At the DFT-LDA level, wurtzite magnesium telluride shows a computed smallest direct gap of 2.279 eV. In the lab, it shows a band gap of 3.49 eV (β, wurtzite, direct). At the PW91 level, NaBiO2 [P4mm] (at 5 GPa) shows a computed smallest direct gap of 1.108 eV. At the GGA-PBE level, PbZnS2 [P3m1] shows a computed smallest direct gap of 1.698 eV. According to HSE06@PBE, Si7Ge4Sn3 [Cm] (+1.2% biaxial strain in the (010) plane) has a computed smallest direct gap of 0.830 eV. At the rSCAN level, Cs2RbF3 [I4/mmm] (-1.2% biaxial strain in the (110) plane) shows a computed smallest direct gap of 5.964 eV. According to HSE, GeTiO4 [Cmmm] has a computed smallest direct gap of 2.909 eV. According to PBE0, Al2AsSb [P-4m2] has a computed smallest direct gap of 2.616 eV. According to PBE0@PBE, InTaO4 (indium orthotantalate) [Cmmm] (+1% biaxial strain in the (100) plane) has a computed smallest direct gap of 5.003 eV. According to r²SCAN, Hf3Ti2O10 [I4/mmm] has a computed smallest direct gap of 1.849 eV. At the GLLB-SC level, LiI (lithium iodide) [P63/mmc] shows a computed smallest direct gap of 7.007 eV. Experiment gives LiI (Fm-3m) a band gap of 6.0 eV. According to GW (G₀W₀@PBE), Ge4SSe2Te [Pm] (+2% biaxial strain in the (001) plane, other dimensions held) has a computed smallest direct gap of 1.067 eV. At the PBE+D3(BJ) level, WSTe [R3m] shows a computed smallest direct gap of 1.426 eV. According to B3LYP+D3(BJ)-ATM, Al2PAs [R3m] has a computed smallest direct gap of 3.581 eV. According to HSE06@PBE, an atomically thin sheet of GeBi2Te4 (+1% biaxial strain in its plane) has a computed smallest direct gap of 1.436 eV. According to HSE06@PBE, Mg2CdO3 [C2/m] has a computed smallest direct gap of 3.932 eV. At the GGA-PBEsol level, hexagonal lanthanum oxysulphide [P-3m1] (+2.4% biaxial strain in the (10-10) plane) shows a computed smallest direct gap of 2.906 eV. According to PBE+D3(BJ), BiSbSeTe2 [Cm] (+1.5% biaxial strain in the (001) plane) has a computed smallest direct gap of 0.150 eV. According to GGA-PBE, Cu2ScAlO4 [P-3m1] has a computed smallest direct gap of 2.203 eV. According to GGA-PBEsol, Al3Ta3N8 [Pm] (-0.75% biaxial strain in the (001) plane) has a computed smallest direct gap of 2.370 eV. According to GGA-PBEsol, MgCdTe2 [P-4m2] (on the lattice of MgMnTe2) has a computed smallest direct gap of 1.629 eV. According to GW (G₀W₀@PBE), B2NP [R3m] (+0.75% biaxial strain in the (0001) plane) has a computed smallest direct gap of 2.352 eV. According to HSEsol, w-boron nitride has a computed smallest direct gap of 9.828 eV. Measurements on BN (hexagonal (layered), P63/mmc) find a smallest direct gap of 6.42 eV (film, 300 K, photocurrent excitation spectroscopy). At the MS2 level, CoGa2O4 [Fd-3m] (on the lattice of MnGa2O4) shows a computed smallest direct gap of 1.437 eV. At the r²SCAN level, rutile germanium oxide (+3% biaxial strain in the (001) plane) shows a computed smallest direct gap of 2.147 eV. When unstrained GeO2 (rutile, P42/mnm) is measured, the band gap is 4.6 eV.